DFT results

| Compound | Symmetry | Case | Theory | Remark | Result | measured |
|---|---|---|---|---|---|---|
| NbWO4 | #31 | - | r2SCAN meta-GGA | - | calculated VBM–CBM gap 0.00 eV | - |
| tetragonal BaTiO3 | #99 | - | DFT (PBE) | - | structural energy difference relative to the Pm-3m form -11.77 meV per atom | - |
| YNi2B2C | #139 | - | DFT (PBE) | - | density of states N(E) averaged over approximately E_F ± 0.2 eV 0.502 states/eV per atom | - |
| Ru3NiGeSi3 | #6 | - | SevenNet-l3i5 (machine-learned potential) | - | isotropic shear modulus μ (Hill approximation) 66.01 GPa; E_Hill 177.5 GPa; polycrystalline Poisson's ratio ν (Hill average) 0.345; isotropic aggregate V_P 5.965 km/s; polycrystalline transverse sound velocity 2.903 km/s; Debye temperature derived from elastic moduli 405.3 K | - |
| HfSnSe2Te2 | #156 | keeping the HfPtSe2Te2 lattice | rev-vdW-DF2 | - | calculated VBM–CBM gap 0.00 eV | - |
| TaMo2ReS8 | #44 | - | PBE+D3(BJ) | - | V/N 17.5 A^3/atom | - |
| Co2Si | P63/mmc | at 10 GPa | GFN1-xTB (tight binding) | - | V/N 10.5 A^3/atom | Co2Si (Pnma) at ambient pressure: volume = 10.89 Å³/atom (diffraction) |
| Pb4Ti2Sb2O13 | #44 | +1.5% (100) biaxial strain, out-of-plane dimension fixed | DFT (PBE) | - | mean nearest-neighbour distance 2.066 Å; min. Pb–1NN distance 2.307 Å; distance from lead to the furthest atom in its first coordination sphere 3.079 Å | - |
| Ga5AlN5P | #156 | ε_biax = +3% in the (0001) plane | PBE+D3 | - | V/N 13.4 A^3/atom | - |
| HfZr3O8 | I-42m | - | DFT (PBE) | - | configurational energy (P-4m2 ordering taken as zero) -0.134 meV per atom | - |
| Ag10CoPb3O12 | #5 | - | r2SCAN meta-GGA | - | maximum local spin moment 2.910 μ_B | - |
| monoclinic Rb2MoO4 | - | ε_[100] = +0.75%, uniaxial | DFT (PBEsol) | - | lattice parameter a 12.84 Å; unit-cell edge length b 6.186 Å; unit cell dimension c 7.805 Å; density 3.942 g cm⁻³; mean nearest-neighbour distance 2.071 Å; min. Rb–1NN distance 2.805 Å | unstrained Rb2MoO4 (I, monoclinic, C2/m): density = 3.877 g/cm³ (X-ray powder diffraction) |
| ZnPbSi | #194 | - | MACE-MPA-0 (machine-learned potential) | - | V/N 22.3 A^3/atom | - |
| MoAsF | R3m | +1.5% uniaxial strain along [1-100] | r2SCAN meta-GGA | - | calculated VBM–CBM gap 1.23 eV | - |
| W2MoO9 | Cmmm | - | PET-MAD-S 1.6 (machine-learned potential) | - | V/N 14.9 A^3/atom | - |
| ZrSb2 | #70 | - | DFT (PBEsol) | - | V/N 23.0 A^3/atom | ZrSb2 (Pnnm): volume = 24.13 Å³/atom (diffraction) |
| Ni | - | ε_biax = -0.75% in the (111) plane | DFT (PBEsol) | - | lattice parameter a 3.450 Å; density 9.498 g cm⁻³; mean nearest-neighbour distance 2.429 Å; min. Ni–1NN distance 2.429 Å; distance from nickel to the furthest atom in its first coordination sphere 2.449 Å; relative change in the (111) interplanar spacing 0.474 % | unstrained Ni (Fm-3m): a = 3.524 Å (powder, standard reference value, from (222) reflection, X-ray diffraction), density = 8.908 g/cm³ (298 K) |
| TiAlO3 | P63/mmc | - | SCAN | doubtful: it includes the strain energy of another functional's geometry | structural energy difference relative to the R32 form 216.9 meV per atom | - |
| PbHfCSn | #25 | - | DFT-LDA | - | V/N 22.3 A^3/atom | - |
| Ba2CaWO6 | #87 | ε_biax = -3% in the (110) plane | r2SCAN meta-GGA | - | unit cell dimension c 8.210 Å; density 6.900 g cm⁻³; mean nearest-neighbour distance 2.114 Å; min. Ca–1NN distance 2.202 Å; distance from calcium to the furthest atom in its first coordination sphere 2.353 Å; relative change in the (110) interplanar spacing 1.965 % | unstrained Ba2CaWO6 (I4/m): a = 5.93, c = 8.397 Å (diffraction) |
| Ba2TiSnO6 | #123 | ε_biax = -1.5% in the (110) plane | DFT (PBEsol) | - | lattice parameter a 4.056 Å; unit cell dimension c 7.976 Å; density 6.800 g cm⁻³; mean nearest-neighbour distance 2.151 Å; min. Ti–1NN distance 1.921 Å; distance from titanium to the furthest atom in its first coordination sphere 2.028 Å | - |
| SrAl2ZrO6 | #155 | - | DFT (PBE) | doubtful | hole effective mass (harmonic mean over directions) 1.983 m_0 | - |
| cubic KAlO2 | - | - | DFT (PBE) | - | lattice parameter a 8.076 Å; density 2.473 g cm⁻³; mean nearest-neighbour distance 2.148 Å | a = 7.69 Å (cubic, high-cristobalite related) |
| SnGeO4 | #150 | pressurized to 0.5 GPa | MACE-MPA-0 (machine-learned potential) | - | V/N 20.8 A^3/atom | - |
| WMo | #65 | - | r2SCAN meta-GGA | - | density of states N(E) averaged over approximately E_F ± 0.2 eV 0.485 states/eV per atom; average v_F 8.143 10⁵ m/s | - |
| CsRbSnI6 | P42/mmc | - | DFT (PBEsol) | - | V/N 42.3 A^3/atom | - |
| TiVO4 | #119 | ε_[001] = -1.2%, uniaxial | DFT (PBE) | - | maximum local spin moment 0.970 μ_B; ΔE vs. the undeformed cell 0.506 meV per atom; longitudinal stress in uniaxial tension (+) or compression (−) -1.168 GPa | - |
| wurtzite InAs | - | -4.5% (0001) biaxial strain, out-of-plane dimension fixed | HSE06 hybrid DFT | - | calculated VBM–CBM gap 0.27 eV | InAs (wurtzite, P63mc): band gap = 0.48 eV (nanostructure, 10 K, polarized photocurrent spectroscopy) |
| TiTaMo6 | #123 | pressurized to 3 GPa | DFT (PBE) | - | density of states N(E) averaged over approximately E_F ± 0.2 eV 0.578 states/eV per atom | - |
| Sr3HfZr2O9 | #123 | ε_[001] = +2%, uniaxial | revTPSS | - | hole effective mass (harmonic mean over directions) 1.286 m_0; ΔE vs. the undeformed cell 4.920 meV per atom; longitudinal stress in uniaxial tension (+) or compression (−) 5.735 GPa | - |
| Bi2Se | P-3m1 | - | PBE+D3(BJ) | - | V/N 30.3 A^3/atom | - |
| CdSnSi2O6 | #15 | ε_biax = -2.4% in the (001) plane | r2SCAN meta-GGA | - | distance from cadmium to the furthest atom in its first coordination sphere 2.361 Å; relative change in the (001) interplanar spacing 1.394 % | - |